Sr3Ga3Si2 [Cmcm, no. 63] by r2SCAN -> field gradient Vzz (Si) -2.62 ×10²¹ V/m², field gradient's asymmetry (Si) 0.26
YPd12B4 [Im-3, no. 204] by r2SCAN -> interband ε2 (3 eV) 13, interband ε2 (5 eV) 9.9
BaIn4Sn2 [Cmmm] by r2SCAN -> wavelength (dip in reflectance) 440 nm, reflectance (dip in reflectance) 64 %
SrLaCu2AmO6 [I4mm, no. 107] by r2SCAN -> energy of formation -2.41 eV per atom
Ta3Nb4 [I4/mmm] by r2SCAN -> resistivity times mean free path along worst axis 5.18 ×10⁻¹⁶ Ω m²
SiAsPo3 [R-3, no. 148] by r²SCAN+rVV10 -> sunlight absorbed by an opaque piece 41 %, daylight through a 10 nm film 14 %, width of hyperbolic range 0.00 eV, mean interband ε2 from 800 to 2500 nm 24
HfPo [P63/mmc] by r2SCAN -> volume 25.4 Å³ per atom [experiment: volume = 23.95 Å³/atom (diffraction)]
La6Pd13Cd4 [Im-3m] by r2SCAN -> mean Bader basin volume (La) 21.9 Å³, mean Bader basin volume (Pd) 20.7 Å³, mean Bader basin volume (Cd) 20.9 Å³